| compound | space group | method | lattice constant a [Å] | lattice constant b [Å] | lattice constant c [Å] | cell angle β [degrees] | experimental value |
|---|---|---|---|---|---|---|---|
| monoclinic Ga2S3 | Cc | r2SCAN | 11.254 | 6.459 | 7.059 | 121.07 | a = 11.117, b = 6.404, c = 7.03 Å (powder, X-ray diffraction, on the paper's own axes) |